DFT results

Formula & Space group & Theory & Remark & Atomic volume [Å³ per atom] & expt. \\
\hline
tetragonal CsAuCl3 perovskite & I4/mmm & PBE0 & - & 32.9 & volume 30.49 Å³/atom (diffraction) \\
NbPt$_3$ & P2$_1$/m & SCAN & - & 15.3 & volume 15.35 Å³/atom (diffraction) \\
luberoite (Pt$_5$Se$_4$) & - & DFT-r2SCAN & - & 18.8 & volume 18.35 Å³/atom (diffraction) \\
CsDyZnTe3 & Cmcm & r2SCAN+rVV10 & - & 35.4 & volume 35.46 Å³/atom (153 K, diffraction) \\
A15 Nb3Al & Pm-3n & DFT-r2SCAN & - & 17.4 & - \\
nickel(II) chromite (NiCr$_2$O$_4$) & Fd$\bar{3}$m & r2SCAN+D4 & - & 10.2 & volume 10.24 Å³/atom (302 K, diffraction) \\
thallium gallium ditelluride (TlGaTe$_2$) & I4/mcm & rVV10 & - & 32.3 & volume 30.48 Å³/atom (diffraction) \\
indium monobromide (InBr) & Cmcm & PBE+D3 & - & 31.6 & volume 32.67 Å³/atom (diffraction) \\
spinel disilver tungstate & - & revPBE & - & 15.9 & - \\
diopside (calcium magnesium disilicate) & C2/c & HSEsol & - & 10.8 & volume 10.98 Å³/atom (diffraction) \\
chalcopyrite cadmium silicon diarsenide & - & DFT-PBE & - & 24.7 & - \\
nine-layer rhombohedral barium ruthenium trioxide & - & vdW-DF2 & - & 15.0 & volume 13.78 Å³/atom (diffraction) \\
molybdenum(V) fluoride (MoF$_5$) & C2/m & revPBE+D3 & D3 may have made this false & 15.5 & volume 14.65 Å³/atom (diffraction) \\
Heusler Fe$_2$VSn & - & revPBE+D3 & - & 13.0 & volume 13.23 Å³/atom (diffraction) \\
bunsenite (nickelous oxide) & - & r2SCAN+D3 & D3 may have made this false & 9.0 & volume 9.08 Å³/atom (diffraction) \\
LuFe$_2$O$_4$ & R$\bar{3}$m & r2SCAN+rVV10 & - & 11.9 & volume 12.34 Å³/atom (diffraction) \\
corundum-type Mg$_4$Nb$_2$O$_9$ & - & r2SCAN+D4 & - & 10.7 & volume 10.79 Å³/atom (diffraction) \\
chiolite Na$_5$Al$_3$F$_{14}$ & - & HSEsol & - & 11.3 & volume 11.63 Å³/atom (diffraction) \\
cubic europous fluoride & - & BLYP & - & 17.4 & volume 16.23 Å³/atom (diffraction) \\
gadolinium orthoaluminate perovskite & - & HSE06+D3 & - & 10.1 & volume 10.38 Å³/atom (295 K, diffraction) \\
BaHo$_2$CuO$_5$ & Pnma & DFT-r2SCAN & - & 13.5 & volume 13.67 Å³/atom (diffraction) \\
h-holmium manganite & - & PBE0 & - & 12.2 & volume 12.43 Å³/atom (diffraction) \\
lithium perchlorate (LiClO$_4$) & Pnma & RPBE & - & 14.1 & volume 11.91 Å³/atom (173 K, diffraction) \\
rock salt lanthanum mononitride & Fm$\bar{3}$m & rVV10 & - & 19.1 & volume 18.50 Å³/atom (diffraction) \\
perovskite YTiO3 & Pnma & HSEsol & - & 11.2 & volume 11.55 Å³/atom (293 K, diffraction) \\
monoclinic GaTe & C2/m & MS2 & - & 31.7 & volume 29.94 Å³/atom (diffraction) \\
Nd$_{10}$OSe$_{14}$ & I4$_1$/acd & HSEsol & - & 24.7 & volume 25.10 Å³/atom (293 K, diffraction) \\
Cu3Au-type PdCu$_3$ & - & r2SCANh & - & 12.4 & volume 12.56 Å³/atom (diffraction) \\
La$_4$Cu$_6$MnS$_{10}$ & P$\bar{1}$ & DFT-r2SCAN & - & 19.4 & volume 19.36 Å³/atom (diffraction) \\
zinc-blende AlP & F-43m & B3LYP & - & 21.0 & - \\
sodium magnesium trifluoride (NaMgF$_3$) & Pnma & DFT-r2SCAN & - & 11.0 & volume 11.18 Å³/atom (150 K, diffraction) \\
Sr(OH)2 & Pnma & BEEF-vdW & - & 12.7 & - \\